Calculated properties

C4Ge2Pb3Si3 (P3m1, trigonal), -2% uniaxial strain parallel to [1-100] by rev-vdW-DF2 -> D(E) averaged from about 0.4 eV below to about 0.4 eV above EF 0.186 states/eV per atom, strain energy Es 2.961 meV/atom, uniaxial tensile stress (negative in compression) -2.851 GPa
Bi2Se2Te, 2D sheet by LDA -> conduction band minimum below the vacuum level 5.00 eV
calcite-type zinc carbonate by PBEsol -> electron band mass 0.67 mₑ
Si7Sn9 (Cm, monoclinic), (001)-plane biaxial strain: +2.4% by LDA -> strain energy Es 9.509 meV/atom, direction-averaged in-plane stress σip (positive for tension) 2.318 GPa
HfSe4Sn, 2D sheet, uniaxial Δa/a0 = -2%, with a the shortest lattice vector by SevenNet-0 (machine-learned potential) -> strain energy Es 2.207 meV/atom, σ2D (uniaxial, tensile positive) -0.851 N/m
AlGaInP3 (Cc, monoclinic) by PBE+D3(BJ) (remark: doubtful: it includes the strain energy of another functional's geometry) -> formation energy from the elements -0.41 eV/atom
Ru7Ti3W3 (R3m, rhombohedral), (0001)-plane biaxial strain: -2.4% by PBEsol -> lattice parameter a 4.894 Å, c-axis lattice parameter 27.04 Å, mass per unit volume 12.46 g/cm³, mean nearest-neighbour distance 2.563 Å, shortest W–neighbor distance in the first coordination shell 2.764 Å, maximum first-shell bond length around tungsten 3.103 Å
barium zirconium sulfide (Pnma, orthorhombic), constrained to the BaZrSe3 lattice by r2SCAN -> compression modulus 28 GPa
zinc-blende aluminium phosphide by GW (G0W0@PBEsol) -> theoretical bandgap energy 2.37 eV [expt.: band gap 2.45 eV (zincblende, 298 K, indirect)]
FH4P (P63mc, hexagonal) by PET-OMAD-S (machine-learned potential) -> cell volume per atom 15.5 A^3/atom
NaGaSeTe (P3m1) by PBE+D3(BJ) -> D(E) averaged from about 0.2 eV below to about 0.2 eV above EF 0.527 states/eV per atom
CaO6SrZr2 (I-42m, tetragonal) by vdW-DF-C09 -> orientationally averaged effective hole mass (harmonic average) 0.946 mₑ
Nb2O10TaV (Pm, monoclinic), +2.4% uniaxial strain parallel to [010] by PET-OMat-S+D3(BJ) (machine-learned potential) -> cell volume per atom 14.0 A^3/atom
MgZnSe2 (R3m), +1.5% biaxial strain in the (0001) plane by LDA -> out-of-plane strain normal to (0001) -1.123 %
AlIn2Sb3 (C2221, orthorhombic) by PET-OMat-S (machine-learned potential) -> energy relative to the I-4m2 ordering -4.382 meV/atom
Ba2O6TiZr (P4mm, tetragonal), +2% uniaxial strain parallel to [100] by rigid-ion Morse (force field) (remark: doubtful) -> lowest optical phonon frequency at Γ (imaginary shown as negative) 103.7 cm^-1
MoReSe4, 2D sheet, ε_biax = +0.5% in plane by WC -> theoretical bandgap energy 0.00 eV
orthorhombic barium indate by MACE-MPA-0+D3(BJ) (machine-learned potential) -> cell volume per atom 17.4 A^3/atom [expt.: volume 16.97 Å³/atom (diffraction)]
Co3Mn4O12Y (Im-3, cubic) by r2SCAN -> maximum spin magnetic moment on a single atom 3.400 Bohr magnetons
CdO2Zn (P4mm, tetragonal) by rVV10 -> mass per unit volume 6.172 g/cm³, mean nearest-neighbour distance 2.131 Å, lattice parameter a 4.091 Å, c-axis lattice parameter 10.12 Å, mean bond length between the Zn site and its 4 nearest neighbours 2.085 Å
CoFeNbSi (F-43m, cubic), -1.5% uniaxial strain parallel to [110] by PBE -> D(E) averaged from about 0.2 eV below to about 0.2 eV above EF 0.295 states/eV per atom, average electron speed at the Fermi level 2.701 10⁵ m/s, electron spin polarization in an energy window around EF 89.45 %, maximum spin magnetic moment on a single atom 1.052 Bohr magnetons
Mg2Sb4SiSn (I-4, tetragonal) by rev-vdW-DF2 -> electron band mass 0.06 mₑ
O8SiZr3 (P-43m, cubic) by GLLB-SC -> electron band mass 3.45 mₑ
InN4Sc3 (C2/m, monoclinic), (001)-plane biaxial strain: -0.5% by PBE -> electron band mass 0.47 mₑ